Simulation summary

NaAuSe in Cmme by PBEsol => theoretical minimum vertical band gap 2.199 eV
Pb2BiNaO6 in P4mm, #99 by BLYP (remark: doubtful) => orientationally averaged effective hole mass (harmonic average) 1.615 m_e
HgLiRbSe2 in I-4m2, #119 by r²SCAN => Debye temperature from elastic constants 166.5 K
Ba2BiI in P4/mmm by PET-OMat-S (machine-learned potential) (remark: without LO-TO splitting) => top zone-centre optical mode 98 cm⁻¹
CdMg2GeS4 in Cm, #8, +1% biaxial strain in the (001) plane by r2SCAN+rVV10 => lattice parameter along the a axis 5.369 Å, b-axis length 5.357 Å, unit cell dimension c 10.62 Å, mass per unit volume 3.933 g/cm3, average nearest-neighbor distance ⟨dNN⟩ 2.528 Å, minimum first-shell coordination distance d_min of Ge 2.459 Å
CuCoFe2B4 in Imm2, #44 by MACE-MPA-0 (machine-learned potential) => volume per atom 7.9 Å³/atom
ZnTe (zinc telluride) in P6422, #181 by vdW-DF2 => polycrystalline shear modulus in the Voigt-Reuss-Hill approximation 19.27 GPa, Young's modulus (Voigt–Reuss–Hill average) 48.68 GPa, stiffness matrix element C11 59.15 GPa, stiffness matrix element C12 16.39 GPa, stiffness matrix element C13 22.80 GPa, stiffness matrix element C33 67.72 GPa; vs measured: ZnTe (F-43m): shear modulus = 23.4 GPa, Young's modulus = 60 GPa (polycrystal, 298 K)
MoZn2O4 in C2/c, #15 by r²SCAN => b-axis length 10.92 Å, unit cell dimension c 4.791 Å, mass per unit volume 5.195 g/cm3, average nearest-neighbor distance ⟨dNN⟩ 1.863 Å, conventional-cell β 115.2 °, minimum first-shell coordination distance d_min of Mo 1.772 Å
NiCo2Fe5 in I4/mmm, #139, +1% biaxial strain in the (001) plane by PET-OMat-S (machine-learned potential) => E_strain 1.173 meV per atom, average in-plane stress (tensile positive) 1.661 GPa
Pd2SbTe3 in P-3m1 by PBEsol => E_f -0.35 eV atom⁻¹
Cu9In2Ge in I4/mmm, I4/mmm order with 56% unlike pairs by SG4 (remark: doubtful: it includes the strain energy of another functional's geometry) => E_f -0.01 eV atom⁻¹
wurtzite boron phosphide in P63mc, #186 by rSCAN => volume per atom 11.6 Å³/atom; vs measured: BP (F-43m): volume = 11.77 Å³/atom (diffraction)
Mo3Ga4 in Immm by PBEsol => E_f 0.03 eV atom⁻¹
In2Sc3Ga2N7 in I4mm by MS0 (remark: doubtful: it includes the strain energy of another functional's geometry) => E_f -0.76 eV atom⁻¹
Al2La4O in I4/mmm, #139, +2.4% shear strain between [110] and [001] by PET-OMat-S (machine-learned potential) => E_strain 0.595 meV per atom, shearing stress (τ) 0.236 GPa
C4H9Cl2F3O3PSSb in P21/c by r2SCAN+D3(BJ)-ATM (remark: doubtful: the cell isn't fully relaxed) => orientationally averaged effective hole mass (harmonic average) 3.306 m_e